First-principles data

Cr$_{3}$Te$_{2}$S$_{2}$ (C2/m, No. 12); r2SCAN; shear modulus: 31 GPa; Young's modulus E: 79 GPa
TiAl$_{2}$Si (titanium aluminum silicide) (I4/mmm, No. 139); r2SCAN; theoretical density: 3.64 g/cm³; energy above the convex hull of competing phases: 28 meV per atom; cohesion energy: 4.54 eV per atom; electronic density of states at the Fermi level N(E$_{F}$): 0.45 per eV per atom
BaLa2Sc2O7 (P42/mnm); HSE06; average volume per atom: 15 Å3/atom
V$_{2}$O$_{3}$ (vanadium oxide) (C2/c, No. 15); r²SCAN+U; computed lowest direct bandgap: 0.88 eV [experiment: band gap 0.75 eV (monoclinic, antiferromagnetic insulator, single crystal, optical conductivity)]
Mg2CoH5 (P4/nmm); r2SCAN; formation energy per atom: -0.3 eV per atom [experiment: formation enthalpy -215 kJ/mol]
SrH(OH) (P4/nmm); r2SCAN; shear modulus: 34 GPa; Young's modulus E: 84 GPa
SiF$_{4}$ (I-43m, No. 217); r2SCAN; shear modulus: 4 GPa; Young's modulus E: 10 GPa
Zr4Co2In4Pb (P2/m); r2SCAN; formation energy per atom: -0.4 eV per atom
Rb$_{2}$TeS$_{4}$ (C2/m, No. 12), (110)-oriented surface; r²SCAN+rVV10; surface energy σ: 0.3 J/m^2
MgAuGa (P-62m); r2SCAN; K$_{0}$: 87 GPa
CaLa2SnN (P4/mmm), (110) surface; r2SCAN; work function φ: 2.3 eV
Sr$_{3}$Al$_{2}$O$_{6}$ (strontium aluminum oxide) (P2$_{1}$/c, No. 14); r2SCAN; formation energy per atom: -3.1 eV per atom [experiment: Sr3Al2O6 (Pa-3): formation enthalpy -844.79 kcal/mol (298 K)]
TiTa2C3 (P-3m1); r2SCAN; average volume per atom: 11 Å3/atom
δ-Ni$_{3}$Sb, (100)-oriented surface, without spin polarization; PBEsol; work function φ: 4.8 eV
CaPtGe (Pnma), (201) surface; r2SCAN; surface energy σ: 1.0 J/m^2
Bi$_{3}$Te$_{2}$Se (P-3m1, No. 164); rev-vdW-DF2; net magnetic moment μ: 0.0 μB/atom
intermetallic KAg$_{9}$Al$_{2}$ (I4$_{1}$/amd, No. 141), (100)-oriented surface; r2SCAN; surface energy σ: 0.8 J/m^2
Sr$_{2}$MgWO$_{6}$ (strontium magnesium tungsten oxide) (I4/m, No. 87); r2SCAN; theoretical density: 6.44 g/cm³; energy above the convex hull of competing phases: -48 meV per atom; cohesion energy: 6.05 eV per atom
intermetallic CoNiGa$_{2}$ (Fm-3m, No. 225); r2SCAN; average volume per atom: 12 Å3/atom
chalcopyrite MgSnAs$_{2}$ (I-42d, No. 122); HSE06; computed lowest direct bandgap: 1.30 eV; computed band-gap energy (incl. SOC): 1.22 eV
ZrNiAl-type HoPdAl, (10-10)-oriented surface; r2SCAN; surface energy σ: 1.5 J/m^2
w-BN, (11-20)-oriented surface; r2SCAN; surface energy σ: 2.4 J/m^2
AgTiF$_{6}$ (silver titanium fluoride) (P-1, No. 2); r²SCAN+U+rVV10; theoretical density: 4.25 g/cm³; energy above the convex hull of competing phases: -2 meV per atom
K$_{2}$Sr(SO$_{4}$)$_{2}$ (R-3m, No. 166); HSE06; computed band-gap energy: 7.9 eV